Simulation summary

With PBEsol+D3(BJ), we obtain for rhombohedral Zn5SSe3Te in R3m, rhombohedral (remark: doubtful: it includes the strain energy of another functional's geometry) a formation energy of -0.45 eV per atom. Calculations on triclinic MgMn2P2O8F2 in P-1, triclinic with PBEsol yield a largest spin moment on one atom of 3.329 μB. Calculations on hexagonal VNbCSn (11-20) in P-6m2, hexagonal (4.7 Å thick layer) with HSE12 yield a density of states within about 0.2 eV of the Fermi level of 0.263 states/eV per atom. Calculations on Ga-site Cd (12-fold site) in hexagonal YCu4Ga6 in P-6m2, hexagonal (1 of 18 replaced) with HSE06 yield a substitution energy of 0.22 eV. With HSEsol, we obtain for rhombohedral Ag6InAl (11-20) in R-3, rhombohedral (3.8 Å thick layer) (remark: doubtful: it includes the strain energy of another functional's geometry) a surface energy of 1.04 J/m². Calculations on Sm6O6TeS2 in P-31m with SevenNet-0 (machine-learned potential) yield a volume of 18.9 Å³ per atom. Calculations on La substituting for Y in M-YTaO4 in C2/c (25% La) with HSE06 yield a computed widest gap near the Fermi level of 5.786 eV and a computed gap between filled and empty levels of 5.786 eV. Measurements on undoped YTaO4 (C2/c) find a band gap of 5.0 eV (transmittance). Calculations on the (010) surface of PuNiC2 in Amm2 (9.0 Å film) with PBEsol yield a surface energy of 2.31 J/m².